First-principles data

Crystal, Symmetry, System, Theory, Remark, Result, expt.
GaAlN2, Pna21, -, DFT (r2SCAN), -, density 4.76 g/cm³; energy relative to the most stable decomposition products 2 meV/atom; cohesive energy 5.14 eV atom⁻¹, -
HgTlIn2P4, I-42m, (103)-oriented surface, r2SCAN+rVV10, -, work function 5.05 eV, -
Ca8Sn2Te9, R-3m, -, DFT (r2SCAN), -, calculated bandgap energy 0.25 eV, -
NbNi3, P21/m, -, RPBE, -, E_ads(O) from RPBE -0.82 eV; E_ads(C) from RPBE 2.21 eV; ΔE_C* − ΔE_O* (RPBE) 3.03 eV, -
K6LiAl3Ge2O12, P1, -, DFT (r2SCAN), -, EST (hole) 1.17 eV; position of the hole polaron level relative to the valence band edge 2.42 eV, -
CsIr2B2, Pmna, (010) surface, r2SCAN+rVV10, -, E_surf 0.11 J/m², -
Ba8As2Se5, I4/mmm, -, r2SCAN+rVV10, -, net magnetization 0.00 μ_B/atom, -
Zr2Ni2Cu5, C2/m, -, DFT (r2SCAN), -, net magnetization 0.00 μ_B/atom, -
Ti4VN5, P63/mmc, -, DFT (r2SCAN), -, rigidity modulus 188 GPa; modulus of elasticity 460 GPa, -
ScTaFe4, P-6m2, -, DFT (r2SCAN), -, mean atomic volume 14.0 Å³ per atom, -
Fe7Co, Im-3m, "(100) surface, slab: large", DFT (r2SCAN), -, E_ads(H) from r2SCAN -0.39 eV; E_ads(N) from r2SCAN -1.46 eV; hydrogen adsorption energy minus nitrogen adsorption energy with the r2SCAN meta-GGA functional 1.06 eV, -
argyrodite Ag8GeS6, -, -, hybrid DFT (HSE06), -, calculated bandgap energy 1.53 eV, "band gap 1.39 eV (single crystal, photocurrent quantum yield spectra)"
TaNiB, Cmcm, -, DFT-PBEsol, -, net magnetization 0.00 μ_B/atom, -
LaYCdSe4, Imma, (001)-oriented surface, r2SCAN+rVV10, -, ionization potential (IP) 5.82 eV, -
Y7Al8ThO24, Pm, -, DFT (r2SCAN), -, largest atom-resolved magnetic moment 0.20 Bohr magnetons; magnetisation μ0M 0.00 T; magnetic energy difference ΔE = E_other − EFM (lowest-energy other order) -5 meV per magnetic atom, -
NdTaO4, P21/c, -, DFT (r2SCAN), -, mean atomic volume 13.8 Å³ per atom, NdTaO4 (C2/c): volume 13.12 Å³/atom (diffraction)
In8Te12S3, C2/c, -, HSE06 with spin-orbit coupling, -, calculated bandgap energy 1.55 eV, -
LaOs2GeSi, I4mm, -, DFT (r2SCAN), -, average energy of a set of vacancies 2.56 eV, -
Ti4O5, I4/m, (001)-oriented surface, "learned potential, on a structure that it relaxed and DFT didn't", -, E_ads(N) from an ML potential on its own relaxed geometry without DFT relaxation 0.30 eV, -
ordered Mg0.25Cd0.75O, Pmn21, -, hybrid DFT (HSE06), -, calculated bandgap energy 1.94 eV, -
Cu3NiO6, Cmmm, -, DFT (r2SCAN), -, ΔEf -0.64 eV atom⁻¹, -
HfZr2Se2, I4/mmm, -, r2SCAN+rVV10, -, net magnetization 0.00 μ_B/atom, -
Be3AlN3, P63/mmc, interstitial H, DFT (r2SCAN), in a cell of 42 atoms, binding energy of a single interstitial H atom -3.62 eV; change in cell volume induced by one extra hydrogen atom 3.0 Å³, -
Sc4GeS3, Pnnm, -, DFT (r2SCAN), -, bulk elastic modulus 96 GPa, -
Hf, Im-3m, (111) surface, DFT (r2SCAN), perhaps lowered by a distortion, E_surf 1.54 J/m², -
Na3Ru4O12, R-3, -, DFT (r2SCAN), with most of the surface rearranged, elongation ratio of the Wulff shape 1; degree of flatness of the equilibrium particle shape 1.04; area fraction of the dominant facet family in the Wulff shape 28 %; mean specific surface energy of the Wulff polyhedron 0.61 J/m²; formation energy of a 5 nm nanoparticle -1.202 eV atom⁻¹; sphericity Ψ of the equilibrium particle shape 0.95, -
Lu5Pd4Zr10N20, C2/m, -, DFT (r2SCAN), -, calculated bandgap energy 0.00 eV, -
Ni8CrGe7Te8O48, P1, -, r2SCAN+U, -, net magnetization 0.00 μ_B/atom, -
Cd15Ga16GeO16N16, P1, -, hybrid DFT (HSE06), -, ΔEf -0.78 eV atom⁻¹, -
Ni2Mn2Th5N9, I4/mmm, (114)-oriented surface, r2SCAN+rVV10, -, work function 2.74 eV, -
Mg2VB5, R-3m, -, DFT (r2SCAN), -, ΔEf -0.39 eV atom⁻¹, -
AgBi6Zr6S19Cl5, P21/m, -, r2SCAN+rVV10, -, mean atomic volume 24.8 Å³ per atom, -